First-principles data

formula & symmetry & system & functional & remark & net magnetic moment μ [μ_B/atom] & lab value \\
\hline
CoFe & Fd-3m & - & DFT-PBE & doubtful & 1.8 & CoFe (Pm-3m): net moment 2.42 μB/atom (at room temperature, by vibrating sample magnetometry, on an annealed powder) \\
monoclinic Hf1 O8 Ta2 Ti1 & Pm & pressurized to 8 GPa & DFT-PBEsol & - & 0.0 & - \\
Fe6CoPt & P4/mmm & - & DFT-r2SCAN & - & 2.4 & - \\
VMoTe4 & P-6m2 & on the lattice of WMoTe4 & DFT-PBE & - & 0.2 & - \\
L10 CoPt & - & FM spin arrangement & rSCAN & - & 1.2 & CoPt (P4/mmm): net moment 1.2 μB/atom \\
orthorhombic Co3 Fe4 Ni1 & Cmmm & - & DFT-PBEsol & - & 2.1 & - \\
hexagonal Re1 S4 W1 & P$\bar{6}$m2 & pressurized to 6 GPa & r²SCAN+rVV10 & - & 0.1 & - \\
cubic Bi1 Ca1 Fe1 O6 Sr1 & F$\bar{4}$3m & pressurized to 4 GPa & DFT-PBEsol & - & 0.3 & - \\
cubic Au1 Mn1 Si1 & F$\bar{4}$3m & - & DFT-PBEsol & - & 1.3 & - \\
tetragonal Br10 K3 O1 Re2 & I4/mmm & - & DFT-PBE & - & 0.2 & - \\
CrW2CN2 & Imm2 & - & DFT-r2SCAN & not the ground state & 0.5 & - \\
Mn3Fe5 & Im-3m & - & DFT-PBEsol & - & 1.7 & - \\